Computed values

r2SCAN+rVV10 gives chalcopyrite copper gallium ditelluride in I-42d, #122 a calculated direct band gap of 0.78 eV. In experiments on CuGaTe2 (I-42d), the band gap is 1.24 eV (300 K, p-type).
mBJ predicts that zinc blende boron monophosphide (based on the r2SCAN crystal structure) has a calculated direct band gap of 4.16 eV. As measured, BP (F-43m) has a smallest direct gap of 4.25 eV (film, photo- and electroreflectance).
B3LYP predicts that K2ZnSn2Se6 in P4/ncc, #130 has a calculated direct band gap of 2.81 eV.
BEEF-vdW gives antimony(III,V) oxide in Pna21, #33 a calculated direct band gap of 1.96 eV. When SbO2 (Pna21) is measured, the band gap is 3.26 eV (powder, UV-vis absorption at room temperature).
hybrid DFT (HSE06) predicts that α-MnMoO4 in C2/m has a calculated direct band gap of 3.81 eV.
evGW0 predicts that rock salt lead sulphide (geometry from r2SCAN plus rVV10 nonlocal correlation) has a calculated direct band gap of 0.95 eV. Measurements on PbS (Fm-3m) find a smallest direct gap of 0.41 eV (rocksalt, 300 K, direct).
B3LYP gives Cu3CdTi4O12 in Im-3, #204 a calculated direct band gap of 3.34 eV.
hybrid DFT (HSE06) predicts that alpha-MgH2 in P42/mnm (on the r2SCAN structure) has a calculated direct band gap of 5.79 eV.
vdW-DF-cx gives orthorhombic YFeO3 in Pnma a calculated direct band gap of 0.48 eV. Experimentally, it has a band gap of 2.6 eV (n-type electrode).
B3LYP predicts that dilead trioxide in P21/c, #14 (based on the r2SCAN crystal structure) has a calculated direct band gap of 2.56 eV.
r2SCAN0 gives cubic europium titanium oxide a calculated direct band gap of 1.56 eV.
G₀W₀@r2SCAN predicts that orthorhombic zinc germanium dinitride in Pna21, #33 (based on the r2SCAN crystal structure) has a calculated direct band gap of 3.45 eV. When it is measured, the band gap is 3.4 eV (vapor-liquid-solid grown, photoluminescence).
LC-ωPBE gives defect chalcopyrite cadmium indium telluride in I-4, #82 (geometry from r2SCAN plus rVV10 nonlocal correlation) a calculated direct band gap of 5.92 eV. When CdIn2Te4 (I-4) is measured, the smallest direct gap is 1.25 eV (293 K, unpolarized, optical absorption).
BEEF-vdW gives CsYCdSe3 in Cmcm, #63 a calculated direct band gap of 2.15 eV. In experiments on it, the optical gap is 2.54 eV (for light along the 11.1 Å axis, at an unstated temperature, by optical absorption, on a single crystal).
r2SCAN, corrected for spin-orbit coupling predicts that CsCl-type TlI in Pm-3m has a calculated direct band gap of 2.07 eV. Experiment gives TlI (Cmcm) a band gap of 2.87 eV (single crystal, 2 K, polarised reflectance).
PBE0 gives La4FeSb2Se10 in Pbcm, #57 a calculated direct band gap of 2.49 eV.
B3LYP gives lithium indium disulfide in Pna21, #33 (based on the r2SCAN crystal structure) a calculated direct band gap of 3.61 eV. As measured, LiInS2 (Pna21) has a band gap of 3.72 eV (orthorhombic wurtzite-type (beta-NaFeO2 type), single crystal, 80 K, optical absorption edge).
hybrid DFT (HSE06) predicts that orthorhombic lithium selenogallate (based on the r2SCAN crystal structure) has a calculated direct band gap of 3.21 eV. As measured, LiGaSe2 (Pna21) has a band gap of 3.34 eV (single crystal, 298 K).
hybrid DFT (HSE06) gives orthorhombic zinc monoantimonide (based on the r2SCAN crystal structure) a calculated direct band gap of 0.94 eV.
HSE06 with spin-orbit coupling gives orthorhombic palladium disulfide (geometry from r2SCAN plus rVV10 nonlocal correlation) a calculated direct band gap of 1.73 eV.
HISS predicts that CsInCl3 in I4/m, #87 (geometry from r2SCAN plus rVV10 nonlocal correlation) has a calculated direct band gap of 2.95 eV. Experimentally, CsInCl3 (I4/m) has an optical gap of 2.9 eV (charge-ordered distorted double perovskite, 300 K, optical absorbance in diamond anvil cell).
r2SCAN0 predicts that ErPdBi in F-43m, #216 (remark: 4f levels left out) has a calculated direct band gap of 0.89 eV.
HSE06 with spin-orbit coupling predicts that CuNb3O8 in P21/c, #14 (based on the r2SCAN crystal structure) has a calculated direct band gap of 1.84 eV. Experimentally, it has a smallest direct gap of 1.45 eV (powder, optical absorption edge).
PBE0 gives Mn4Nb2O9 in P-3c1, #165 a calculated direct band gap of 4.40 eV.